Calculated properties

When LaTiIr₂Ga (I4̄m2) is calculated with HSE (remark: without LO-TO splitting), the highest optical phonon frequency at Γ is 271 1/cm.
When CdHg₂ZnS₄ (Cm) (-1% uniaxial strain along [100]) is calculated with r²SCAN (remark: without LO-TO splitting), the highest optical phonon frequency at Γ is 315 1/cm.
When Ti5Te (Cmmm) (at 8 GPa) is calculated with GGA-PBEsol (remark: without LO-TO splitting), the highest optical phonon frequency at Γ is 285 1/cm.
We ran MACE-MPA-0 (machine-learned potential) on Pb₃SnTi₂O₉ (P4mm) (remark: without LO-TO splitting) and found that its highest optical phonon frequency at Γ is 878 1/cm.
We ran PET-OMat-S (machine-learned potential) on Zn₅S₃SeTe (R3m) (remark: without LO-TO splitting) and found that its highest optical phonon frequency at Γ is 315 1/cm.
We ran SevenNet-l3i5 (machine-learned potential) on InPOTeSe₂ (P1) (remark: without LO-TO splitting) and found that its highest optical phonon frequency at Γ is 919 1/cm.
We ran HISS+SOC on L12 Pt₃Sn (Pm3̄m) (+1% biaxial strain in the (111) plane) (remark: without LO-TO splitting) and found that its highest optical phonon frequency at Γ is 178 1/cm.
When HfZrN (P3m1) is calculated with r²SCAN (remark: without LO-TO splitting), the highest optical phonon frequency at Γ is 497 1/cm.
We ran DFT-LDA on rhombohedral Bi (+1.6% biaxial strain in the (11-20) plane, other dimensions held) (remark: without LO-TO splitting) and found that its highest optical phonon frequency at Γ is 98 1/cm. When unstrained Bi (rhombohedral, R-3m) is measured, the highest zone-centre phonon is 90 cm⁻¹ (single crystal, 300 K, Raman scattering).
When Sb₂Se₂Te (R3̄m) (+3% shear strain between [11-20] and [0001]) is calculated with MACE-MPA-0+D3(BJ) (machine-learned potential) (remark: without LO-TO splitting), the highest optical phonon frequency at Γ is 199 1/cm.
When In₅As₄Sb (I4̄) (+1.2% shear strain between [001] and [110]) is calculated with GFN1-xTB (tight binding) (remark: without LO-TO splitting), the highest optical phonon frequency at Γ is 227 1/cm.
When CsSrAlI₆ (P312) is calculated with GGA-PBEsol (remark: without LO-TO splitting), the highest optical phonon frequency at Γ is 249 1/cm.
We ran HSE06+D3 on InGaSe₂ (P3m1) (at 2 GPa) (remark: without LO-TO splitting) and found that its highest optical phonon frequency at Γ is 281 1/cm.
When AlN (F4̄3m) (-0.75% uniaxial strain along [111]) is calculated with r²SCAN (remark: without LO-TO splitting), the highest optical phonon frequency at Γ is 678 1/cm. Experiment gives AlN (F-43m) a highest zone-centre phonon of 646 cm⁻¹ (film, infrared spectroscopic ellipsometry).
We ran PET-OMat-S (machine-learned potential) on Cs₂VI₃F (Immm) (+1% uniaxial strain along [010]) (remark: without LO-TO splitting) and found that its highest optical phonon frequency at Γ is 277 1/cm.
We ran optB88-vdW on Cd₂Hg₂SeS₂Te (Pm) (remark: without LO-TO splitting) and found that its highest optical phonon frequency at Γ is 248 1/cm.
When Sn₂PbSiO₈ (Cmmm) is calculated with GGA-PBEsol (remark: without LO-TO splitting), the highest optical phonon frequency at Γ is 757 1/cm.
When Ga₅B₃P₈ (R3m) is calculated with GGA-PBEsol (remark: without LO-TO splitting), the highest optical phonon frequency at Γ is 723 1/cm.
When alpha-Sn (Fd-3m) (+4.5% biaxial strain in the (001) plane) is calculated with GGA-PBEsol (remark: without LO-TO splitting), the highest optical phonon frequency at Γ is 172 1/cm. As measured, Sn (diamond cubic (alpha-Sn), Fd-3m) has a highest zone-centre phonon of 198 cm⁻¹ (film, 300 K, Raman spectroscopy).
We ran HSE on Sc₂PN (P4/mmm) (remark: without LO-TO splitting) and found that its highest optical phonon frequency at Γ is 450 1/cm.
When PdPt5 (C2/m) is calculated with r²SCAN (remark: without LO-TO splitting), the highest optical phonon frequency at Γ is 204 1/cm.
When CdPbGeO4 (Pmc21) (+1.6% biaxial strain in the (100) plane) is calculated with GGA-PBEsol (remark: without LO-TO splitting), the highest optical phonon frequency at Γ is 491 1/cm.
We ran r²SCAN on LuCoH₆ (R3̄m) (remark: without LO-TO splitting) and found that its highest optical phonon frequency at Γ is 2081 1/cm.
When CaMnCr₄Se₈ (F4̄3m) is calculated with GGA-PBEsol (remark: without LO-TO splitting), the highest optical phonon frequency at Γ is 287 1/cm.